compound  space group  case  theory  remark  result  expt.
hexagonal Na3Sb  P63/mmc  -  r2SCAN  -  unit cell dimension a 5.319 Å; c 9.477 Å; ρ 2.728 g/cc; average nearest-neighbor distance 3.111 Å; mean separation ⟨d⟩ between sodium and its 9 closest neighbors 3.368 Å  a = 5.366 Å, density 2.67 g/cm³ (hexagonal, calculated from crystal structure)
MgF2(001) surface  Pa-3  d_slab = 10.0 Å  r2SCAN+D4  doubtful: it includes the strain energy of another functional's geometry  surface energy σ 1.05 J m-2  -